| Compound | Space group | Case | experiment | Functional | Remark | Result |
|---|---|---|---|---|---|---|
| FeSr₂AsO₆ | I4/m | FM state | - | DFT-LDA | - | mean atomic volume 11.1 Å3/atom |
| CsMg3ZnPAs2 | Pmm2 | -0.5% biaxial strain in the (010) plane | - | DFT-LDA | - | theoretical band gap Eg 0.99 eV |
| C₁₄H₄S₁₂ | P1̄ | at p = 6 GPa | C14H4S12 (P-1) at ambient pressure: volume = 15.67 Å³/atom (292 K, diffraction) | HSE06+D3 | - | mean atomic volume 12.3 Å3/atom |
| C14H8S2 | P21/c | at 2 GPa | - | SCC-DFTB+LJ (tight binding) | - | direction-averaged hole mass mh (harmonic mean) 4.451 m0 |
| AuAsF6 | Fm-3m | - | - | DFT-LDA | - | mean atomic volume 17.0 Å3/atom |
| Mo2Co5NiAl4 | I4/mmm | - | - | DFT (PBEsol) | - | C33 262.8 GPa; C44 167.9 GPa; Poisson's ratio (Hill) 0.279; polycrystalline P-wave velocity 6.910 km s⁻¹; transverse acoustic velocity vT in polycrystalline form 3.829 km s⁻¹; Debye temperature ΘD from the average sound velocity 559.1 K |
| Cs2U2O7 | C2/m | - | - | r2SCAN meta-GGA | - | lowest optical-branch frequency at the BZ center (negative for an imaginary mode) 43.03 cm⁻¹; direction-averaged optical dielectric constant 3.708; directionally averaged long-wavelength refractive index 1.926 |
| oxygen | C2/m | at p = 4.5 GPa | - | PBEsol+D3(BJ) | - | theoretical band gap Eg 0.83 eV |
| ZnBeTe₂ | Pm | 50% unlike-species pairs, Pm ordering | - | AM05 | doubtful: it includes the strain energy of another functional's geometry | formation energy per atom -0.34 eV atom⁻¹ |
| AuCo₃Hf₄ | Pm | - | - | r2SCAN meta-GGA | - | mean bond length between the Co site and its 9 nearest neighbours 2.697 Å |
| AlNb₂C | P6₃/mmc | constrained to the Zr₂AlC lattice | unstrained AlNb2C (P63/mmc): bulk modulus = 165 GPa (sound velocities) | SevenNet-0 (machine-learned potential) | - | bulk modulus K 71 GPa |
| MoCrNb₂Ta₈ | I4/mmm | - | - | SevenNet-0 (machine-learned potential) | without LO-TO splitting | highest phonon wavenumber at q = 0 (without LO–TO splitting) 146 cm⁻¹ |
| LaCuF6 | R-3m | - | - | DFT (PBEsol) | doubtful | conduction-band effective mass 1.04 m0 |
| YNb2Al4 | I4/mmm | - | - | r2SCAN meta-GGA | - | average DOS within approximately ±0.2 eV of the Fermi level 0.471 states/eV per atom; Voigt–Reuss–Hill shear modulus 82.50 GPa; polycrystalline Young's modulus (Hill) 201.2 GPa; C11 214.0 GPa; C12 89.56 GPa; C13 64.90 GPa |
| AlNiMoTa | F4̄3m | +1.5% strain along [001], no Poisson relaxation | - | SOGGA | - | theoretical band gap Eg 0.00 eV |
| CuNpPO | P4/nmm | uniaxially strained by +2.4% along [001] | - | DFT (PBEsol) | - | net magnetization 0.77 μB per atom |
| ZnDySi | P6̄m2 | - | - | WC | - | net magnetization 1.61 μB per atom |
| TiZrS₆ | P1̄ | - | - | rVV10 | - | mean atomic volume 20.3 Å3/atom |
| potassium tantalate | Pm3̄m | biaxially strained by -0.5% in the (110) plane | unstrained KTaO3 (perovskite, Pm-3m): band gap = 3.6 eV | DFT (PBEsol) | - | theoretical band gap Eg 2.08 eV |
| AuLiKFrTe₂ | P3m1 | - | - | r2SCAN meta-GGA | - | mean atomic volume 34.8 Å3/atom |
| SnSi₇C₈ | R3m | biaxially strained by +1% in the (0001) plane | - | DFT (PBEsol) | - | direction-averaged hole mass mh (harmonic mean) 0.616 m0; strain-induced change in total energy 3.539 meV atom⁻¹; mean in-plane stress σ∥ (positive = tensile) 5.140 GPa |
| Pt₂RhCu₅ | P3m1 | - | - | DFT (PBEsol) | - | mean atomic volume 12.8 Å3/atom |
| AlB₄N₅ | I4̄ | uniaxially strained by -1.5% along [001] | - | TPSS | doubtful | conduction-band effective mass 0.45 m0 |
| C₁₀H₁₂Sb₂O₄ | P1̄ | - | - | DFT-LDA | - | theoretical smallest valence-to-conduction band gap at the same k-point 3.495 eV |